DFT results

* Heusler CuAuZn₂ [Fm3̄m]: r²SCAN average volume per atom 14 Å³ per atom [lab value: volume = 14.26 Å³/atom (diffraction)]